Li3Cd intermetallic in Fm-3m
functional: PET-OMat-S (machine-learned potential)
bulk modulus K: 22 GPa

copper(I) oxide in Pn-3m, biaxially strained by +1.2% in the (001) plane
functional: rigid-ion Morse (force field)
E_strain: -0.305 meV atom⁻¹
avg. in-plane stress (+ = tension): -0.322 GPa

indium manganese oxide In2Mn4O9 in C2/m
functional: PBE+U
net magnetic moment μ: 1.00 μB/atom

ScPb2PS6 in Fm-3m
functional: GGA-PBEsol
formation energy: -0.46 eV atom⁻¹

Cd6S2Se3Te in P31m, +1.2% axial strain in the [0001] direction
functional: GGA-PBEsol
computed direct gap E_g,dir: 0.678 eV

ScSbSe2Te in R3m
functional: DFT-LDA
c33: 63.46 GPa
c44: 28.71 GPa

NaLaMnO4 in P4/nmm
functional: PBE+U
formation energy: -2.58 eV atom⁻¹

B2 thorium monoantimonide
functional: r²SCAN
volume: 28.9 Å³/atom
lab value: ThSb (Fm-3m): volume 31.52 Å³/atom (diffraction)

HgPI in R3m
functional: PBE+D3
remark: doubtful: it includes the strain energy of another functional's geometry
formation energy: -0.04 eV atom⁻¹

scandium gallium aluminum oxide Sc2GaAlO6 in Cm
functional: GGA-PBE
remark: doubtful
hole effective mass (harmonic mean over directions): 2.159 m₀

Mg2Cd2Te3Se in C2, biaxially strained by -1.5% in the (001) plane
functional: GGA-PBEsol
computed direct gap E_g,dir: 1.350 eV

InAlP2 in P-4m2, +2.4% uniaxial strain along [001]
functional: GGA-PBEsol
volume: 22.9 Å³/atom

scandium indium oxide ScInO3 in R32
functional: SevenNet-l3i5 (machine-learned potential)
c44: 65.44 GPa
ν_H: 0.326
speed of sound (longitudinal, polycrystalline): 6.753 km/s
isotropic aggregate V_S: 3.434 km/s
elastic Debye temperature θ_D: 492.0 K

HfZr2S6 in P-3m1, +2.25% shear strain between [1-100] and [11-20]
functional: r²SCAN+D3(BJ)
average distance from each atom to its closest neighbor: 2.543 Å
shortest center-to-vertex distance in the S coordination polyhedron: 2.531 Å
maximum first-shell bond length around sulfur: 2.569 Å

indium gallium aluminum oxide In2GaAlO6 in P-6m2, biaxially strained by -1% in the (11-20) plane
functional: DFT-LDA
volume: 10.9 Å³/atom

PbSrPt2O6 in P-6m2
functional: SevenNet-l3i5 (machine-learned potential)
formation energy: -0.98 eV atom⁻¹